Task: estimate the r2SCAN0 result for Ba2RbP5O15 (Pc).
Answer: calculated bandgap energy 8.32 eV

Q: What does G0W0 from r2SCAN+U give for VMoO5 (P4/n) (on the r2SCAN+U+rVV10 structure)?
A: The calculated bandgap energy is 2.71 eV.
Experimentally, it has an optical gap of 0.9 eV (direct allowed plot, lower of two edges, photoacoustic spectroscopy).

Q: What does G0W0 from r2SCAN give for cubic rubidium hexabromostannate (structure relaxed with r2SCAN+rVV10)?
A: The calculated bandgap energy is 3.55 eV.

Q: What does r2SCAN0 give for pyrite-type manganese diselenide?
A: The calculated bandgap energy is 2.76 eV.

Q: What does HSE06 with spin-orbit coupling give for Pb3B3O10N (Pnma) (structure from HSE06 relaxation)?
A: The calculated bandgap energy is 4.32 eV.

Task: estimate the B3LYP result for strontium azide (Fddd).
Answer: calculated bandgap energy 5.30 eV

Q: What does HSE give for SrIn2O4 (Pnma) (on the r2SCAN structure)?
A: The calculated bandgap energy is 3.46 eV.
In the lab, SrIn2O4 (Pnma) shows a band gap of 3.67 eV (orthorhombic, powder, diffuse reflectance).

Task: estimate the optB86b-vdW result for BaH2 (Pnma).
Answer: calculated bandgap energy 2.83 eV

Q: What does r2SCAN0 give for Os2RbO6 beta-pyrochlore?
A: The calculated bandgap energy is 0.00 eV.
When it is measured, the band gap is 0 eV (a metal, no gap).

Q: What does LC-ωPBE give for beta-RuP4 (P-1) (on the r2SCAN structure)?
A: The calculated bandgap energy is 6.60 eV.
Measurements on it find a band gap of 0.64 eV (h, triclinic, powder, 400 to 550 K, thermal gap, twice the resistivity activation energy, resistivity vs temperature).

Task: estimate the PBEsol with ACBN0's U's result for γ-Ge3N4 (Fd-3m) (on the r2SCAN structure).
Answer: calculated bandgap energy 3.25 eV

Q: What does CAM-B3LYP give for antifluorite Mg2Ge (Fm-3m) (on the r2SCAN structure)?
A: The calculated bandgap energy is 2.96 eV.
As measured, it has a band gap of 0.54 eV (antifluorite, 298 K).